PBEsol gives YNiGe (P4/nmm) a B_0 of 100 GPa. SCAN predicts that K6O2S (P-31m) (P = 6 GPa) has an atomic volume of 22.6 Å³ per atom. PBEsol+D3 gives Cs4Br2IClF4 (Amm2) a theoretical E_g (direct) of 2.449 eV. rev-vdW-DF2 predicts that AlTe (P6_3/mmc) has an atomic volume of 25.3 Å³ per atom. LDA gives cubic SrCl2 an atomic volume of 26.1 Å³ per atom. In the lab, SrCl2 (Fm-3m) shows a volume of 28.30 Å³/atom (diffraction). DD-r2SCANH predicts that Li6SbO5I (F-43m) (using the Li6PO5I cell parameters) has a theoretical energy gap of 5.41 eV. SCAN+rVV10 gives Ba2AgAuO4 (C2/m) (remark: doubtful: it includes the strain energy of another functional's geometry) an E_f of -1.75 eV per atom. r²SCAN gives Zr6CuGa (Pm-3) a theoretical energy gap of 0.00 eV. BLYP predicts that Ge2O3 (P2_1/c) has an average ε_∞ of 5.550 and a zero-frequency electronic refractive index (directional average) of 2.356. PBEsol+SOC predicts that IrB (P-6m2) has a N(E) within ~0.2 eV of E_F of 0.390 states/eV per atom and a mean magnitude of the group velocity on the Fermi surface of 4.074 10⁵ m/s. HSE06 predicts that NiCuZnAl (P4mm) (using the PdCuZnAl cell parameters) has a theoretical energy gap of 0.00 eV. HSE06 predicts that LaCu2BiO2Se2 (P4mm) (+1.5% biaxial strain in the (100) plane) (remark: without LO-TO splitting) has a highest phonon wavenumber at q = 0 (without LO–TO splitting) of 437 1/cm. WC gives Hf4RhZn (P4/mmm) (+1% (001) biaxial strain) a N(E) within ~0.2 eV of E_F of 0.619 states/eV per atom. MS0 predicts that Ta6As5P (P-62m) has an E_f of -0.60 eV per atom. PBEsol gives Na2AgRhCl6 (R3) a CBM effective mass of 3.66 m0. rVV10 gives Li2Ga2S3Se (C2) an atomic volume of 21.2 Å³ per atom.